When an Y dopant on a Hf site (YHf) (12-fold site) in Hf₅Te₄ (I4/m, No. 87) (10% Y) is calculated with HSE06, the density of states within about 0.4 eV of the Fermi level is 0.469 states/eV per atom. When a neutral Se vacancy (site 1 of 4) in In5Ga3Te4Se4 (Cm) (48-atom cell, from the pure elements) is calculated with rVV10, the defect formation energy is 1.93 eV. We ran HSE06 on the Co₆Cu(001) surface (C2/m, No. 12) (14.7 Å film) and found that its work function is 4.18 eV. We ran r2SCAN+D3(BJ) on neutral H at an interstitial site (Hᵢ) in SrCdSbBr (R-3m, No. 166) (32-atom cell) and found that its net spin moment of the cell is 1 μB and its largest spin moment on one atom is 0.148 μB. When PtCu₃Zn (C2/m, No. 12) is calculated with PBEsol, the volume is 12.6 Å³/atom. When PtGaGe (F-43m, No. 216) is calculated with r2SCAN, the energy of formation is -0.49 eV/atom. We ran PET-OMAD-S (machine-learned potential) on the (11-20) surface of KCuSe (P63/mmc) (8.2 Å film) and found that its surface energy is 0.39 J/m2. We ran HSE06 on a Sn dopant on a Ge site (SnGe) in Cs₂GeClBr₅ (I4mm, No. 107) (1 in 4) and found that its calculated widest gap near the Fermi level is 2.348 eV and its calculated gap between filled and empty levels is 2.185 eV. We ran HSEsol on the (001) surface of YScIr (Pnma) (17.1 Å film) and found that its work function is 3.01 eV. When an In dopant on an Ir site (InIr) (site 2 of 2) in IrSe₂ (Pnma, No. 62) (1 in 16) is calculated with r2SCAN, the lattice constant a is 21.25 Å, the lattice constant b is 3.775 Å, the lattice constant c is 6.045 Å, the mean distance from the doped site to its 6 nearest neighbours is 2.668 Å and the change in volume per atom is 1.929 %. When VMn₂Se₃ (Pm, No. 6) is calculated with rVV10, the lattice constant a is 7.100 Å, the lattice constant b is 3.571 Å and the lattice constant c is 9.773 Å. When the BaPbHgO₂Br₂(010) surface (Cm, No. 8) (10.3 Å film) is calculated with HSE06, the surface energy is 0.28 J/m2. When the RuCo₃(10-10) surface (P-3m1, No. 164) (6.7 Å film) is calculated with r2SCAN, the work function is 4.76 eV. When the La₅Ir₂Zn₅(100) surface (C2/m, No. 12) (11.5 Å film) is calculated with PBEsol, the surface energy is 1.03 J/m2. When a Ni dopant on a Fe site (Ni_Fe) in TaVFe₄ (F-43m, No. 216) (1 in 16) is calculated with PBEsol (remark: doubtful), the density of states within about 0.4 eV of the Fermi level is 1.343 states/eV per atom, the spin polarisation near the Fermi level is -2.81 %, the net spin moment of the cell is 11.86 μB and the largest spin moment on one atom is 1.178 μB. When an As dopant on a Te site (AsTe) (site 1 of 2) in Cd₅Se₃Te₂ (Cm, No. 8) (1 in 6) is calculated with HSE06 (remark: doubtful: it includes the strain energy of another functional's geometry), the substitution energy is 1.76 eV. We ran SevenNet-0 (machine-learned potential) on CoNi4Al3 (Cmmm) and found that its volume is 11.7 Å³/atom. We ran r2SCAN on Zr substituting for Hf (9-fold site) in Hf2MoPtSi2 (Pmn21) (1 in 8) (remark: doubtful: the cells may differ in a second way, such as a distortion that only some of them made, so their differences needn't come from the stated change) and found that its lattice constant a is 3.764 Å, its lattice constant b is 6.711 Å, its lattice constant c is 7.791 Å and its mean distance from the doped site to its 9 nearest neighbours is 2.903 Å. When neutral Ru on the Nb site (RuNb) in Nb₂MoRu₉ (P4/mmm, No. 123) (48-atom cell) is calculated with PBEsol, the density of states within about 0.4 eV of the Fermi level is 1.026 states/eV per atom. When the (010) surface of ScNiGa2 (Cmcm) (4.7 Å film) is calculated with PBEsol (remark: doubtful), the density of states within about 0.2 eV of the Fermi level is 0.824 states/eV per atom. We ran SOGGA11 on Ca₄Ti₄O₁₁ (Pm, No. 6) and found that its density of states within about 0.4 eV of the Fermi level is 0.315 states/eV per atom and its largest spin moment on one atom is 0.006 μB. We ran HSE06 on a W dopant on a Mo site (WMo) in MoNi₃ (P6₃/mmc, No. 194) (1 in 6) and found that its density of states within about 0.4 eV of the Fermi level is 0.650 states/eV per atom. When the MgMnRhPt(110) surface (F-43m, No. 216) (4.3 Å film) is calculated with PBEsol+SOC, the work function is 4.33 eV. We ran HSE06 on neutral C at an interstitial site (Cᵢ) in Pd₈Si₂P (P-1, No. 2) (33-atom cell, from the pure elements) (remark: doubtful: it includes the strain energy of another functional's geometry) and found that its defect formation energy is 2.84 eV. When beta-cristobalite SiO₂ (I-42d, No. 122) is calculated with PBEsol+D3(BJ), the volume is 14.4 Å³/atom. Experimentally, SiO2 (P3221) has a volume of 12.56 Å³/atom (298 K, diffraction). We ran PBEsol on a Zr dopant on a La site (ZrLa) in Na₂LaBiTe₄ (P2/m, No. 10) (1 in 4) (remark: doubtful: the moment doesn't fit the electron count, so bands are partly filled on this k-mesh) and found that its net spin moment of the cell is 0.667 μB and its largest spin moment on one atom is 0.347 μB. When neutral Sc on the Sr site (ScSr) (site 2 of 2) in Sr₃ScTa₂O₉ (P-3m1, No. 164) (30-atom cell, from the pure elements) is calculated with PBEsol, the defect formation energy is 2.34 eV. We ran r2SCAN on Ti₂Cr₂AlC₃ MAX phase and found that its density of states within about 0.4 eV of the Fermi level is 0.368 states/eV per atom, its spin polarisation near the Fermi level is 34.81 % and its largest spin moment on one atom is 1.909 μB. When FrTlCl₃ (R-3, No. 148) is calculated with DSH, the calculated gap between filled and empty levels is 2.404 eV. When InGaAs2 (Cmmm) is calculated with PBEsol, the volume is 26.8 Å³/atom. When a neutral O monovacancy (VO) (next to 1 Ir) in K₂IrO₄ (C2/m, No. 12) (28-atom cell, from the pure elements) is calculated with MACE-MPA-0 (machine-learned potential), the defect formation energy is 1.81 eV. We ran r2SCAN on Fe2Pt3Al (Cmmm) and found that its density of states within about 0.4 eV of the Fermi level is 0.523 states/eV per atom, its spin polarisation near the Fermi level is -54.25 % and its largest spin moment on one atom is 3.238 μB.